DFT results

TaRuCN (P3m1, No. 156)
functional: BLYP
remark: doubtful: this method may have relaxed the cell to another structure than the given one
D(E) averaged from about 0.2 eV below to about 0.2 eV above E$_{F}$: 0.118 states/eV per atom

C54-titanium disilicide
functional: DFT (PBEsol)
D(E) averaged from about 0.2 eV below to about 0.2 eV above E$_{F}$: 0.363 states/eV per atom
ħω_p (directional average): 5.140 eV
direction-averaged ρλ: 12.24 10⁻¹⁶ Ω m²
experiment: plasma energy 4.2 eV (Drude fit to optical constants)

A15 Nb$_{3}$Ir
functional: DFT (PBEsol)
D(E) averaged from about 0.2 eV below to about 0.2 eV above E$_{F}$: 0.654 states/eV per atom
G$_{VRH}$: 109.0 GPa
aggregate Young's modulus Y (VRH): 284.3 GPa
single-crystal elastic constant C11: 454.6 GPa
single-crystal elastic constant C12: 134.6 GPa
single-crystal elastic constant C44: 84.01 GPa

TaNb$_{2}$N$_{3}$ (P$\bar{6}$2m, No. 189)
functional: DFT-LDA
remark: doubtful
D(E) averaged from about 0.2 eV below to about 0.2 eV above E$_{F}$: 0.091 states/eV per atom

YB$_{2}$ (yttrium diboride) (P6/mmm, No. 191), in the ScB$_{2}$ lattice
functional: r2SCAN+rVV10
D(E) averaged from about 0.2 eV below to about 0.2 eV above E$_{F}$: 0.342 states/eV per atom
avg. Fermi velocity v$_{F}$: 5.639 10⁵ m/s

WRu$_{2}$ (I4/mmm, No. 139)
functional: PW91
D(E) averaged from about 0.2 eV below to about 0.2 eV above E$_{F}$: 1.238 states/eV per atom
avg. Fermi velocity v$_{F}$: 4.235 10⁵ m/s

NiCuGa (P3m1), on the lattice of NiCuAl
functional: LDA (VWN)
D(E) averaged from about 0.2 eV below to about 0.2 eV above E$_{F}$: 0.551 states/eV per atom
avg. Fermi velocity v$_{F}$: 4.855 10⁵ m/s

B2 AuZn (Pm-3m), +1% uniaxial strain along [111]
functional: WC
D(E) averaged from about 0.2 eV below to about 0.2 eV above E$_{F}$: 0.234 states/eV per atom
avg. Fermi velocity v$_{F}$: 15.17 10⁵ m/s
ħω_p (directional average): 9.498 eV
Drude ħω_p (ab-plane component): 9.487 eV
c-axis Drude plasma frequency: 9.519 eV
direction-averaged ρλ: 8.109 10⁻¹⁶ Ω m²